Compound  Symmetry  System  Method  Remark  Highest phonon wavenumber at q = 0 (without LO–TO splitting) [1/cm]  measured
In2ZrF6  P-3m1  -2.4% biaxial strain in the (0001) plane  rVV10  without LO-TO splitting  549  -
delafossite cuprous aluminate  #166  +1.6% uniaxial strain along [11-20]  r²SCAN+D4  without LO-TO splitting  776  unstrained CuAlO2 (rhombohedral delafossite, R-3m): highest zone-centre phonon = 767.2 cm⁻¹ (Raman spectroscopy)
monoclinic Sn2Ge3S2Te3  #8  +1% uniaxial strain along [100]  PBEsol  without LO-TO splitting  233  -
tetragonal FeCd2Ag  #123  +1% biaxial strain in the (001) plane  HSE12s  doubtful; without LO-TO splitting  164  -
LaPtTe  P-6m2  -  SG4  without LO-TO splitting  187  -
Ag2CuSiSSe3  Cm  -  PBEsol  without LO-TO splitting  452  -
SnGe5  P63mc  -  PBEsol  without LO-TO splitting  271  -
TiAgZnSn  P4mm  -  PBEsol  without LO-TO splitting  233  -
chalcopyrite copper gallium disulfide  -  -  MACE-MPA-0 (machine-learned potential)  without LO-TO splitting  329  highest zone-centre phonon = 372 cm⁻¹ (chalcopyrite, Raman spectroscopy)
tetragonal LiCuAl2Se4  #82  -  PET-MAD-S 1.6+D3(BJ) (machine-learned potential)  without LO-TO splitting  389  -
rhombohedral TaNbCo3Ag  #160  on the lattice of TaNbCo3Cu  PBEsol  without LO-TO splitting  454  -
tetragonal BaSr2Ga  #123  -  PBEsol  without LO-TO splitting  116  -
half-Heusler TiIrSb  F-43m  at 2 GPa  vdW-DF-cx  without LO-TO splitting  235  -
rhombohedral aluminium carbide  -  +2.4% uniaxial strain along [11-20]  r2SCAN  without LO-TO splitting  888  unstrained Al4C3 (R-3m): highest zone-centre phonon = 864.4 cm⁻¹ (powder, Raman)
wurtzite beryllium sulphide  -  at 4.5 GPa  PBEsol  without LO-TO splitting  640  -
trigonal In2Al4P3As3  #156  +1% biaxial strain in the (0001) plane  HSE06  without LO-TO splitting  460  -
CrB-type nickel monoboride  -  -1.5% uniaxial strain along [010]  HSE06  without LO-TO splitting  805  -
SbS2  C2/m  -0.5% biaxial strain in the (001) plane  rVV10  without LO-TO splitting  442  -
cubic SrMg2In  #216  -  HSE06  without LO-TO splitting  189  -
rhombohedral SrPtAl2  #166  -  PBEsol  without LO-TO splitting  354  -
orthorhombic MgCu2SiS4  #31  -2.4% biaxial strain in the (010) plane  r2SCAN  without LO-TO splitting  532  -
Mg3Cd3Se2Te4  P3m1  -  r2SCAN  without LO-TO splitting  302  -
Y2HfInN  P4/mmm  -  SevenNet-0 (machine-learned potential)  without LO-TO splitting  333  -
hexagonal KCuSe  #194  -  PBEsol  without LO-TO splitting  199  -
tetragonal TaIr  #123  -  r2SCAN  without LO-TO splitting  177  -
cubic BaSrAuSb  #216  -  PET-OMAD-S (machine-learned potential)  without LO-TO splitting  109  -
orthorhombic Pt5PdGe2Si  #38  -  SevenNet-0 (machine-learned potential)  without LO-TO splitting  335  -
cubic MgScYAl  #216  -  LDA  without LO-TO splitting  264  -
monoclinic Li2MgSnSe2Te2  #5  -  r2SCAN  without LO-TO splitting  345  -
orthorhombic BaCdF4  #36  on the lattice of BaMgF4  PBEsol  without LO-TO splitting  493  -
NaZn2AlS4  I-42m  -  r2SCAN  without LO-TO splitting  445  -
monoclinic V10InGa  #12  -1% biaxial strain in the (100) plane  PBEsol  without LO-TO splitting  335  -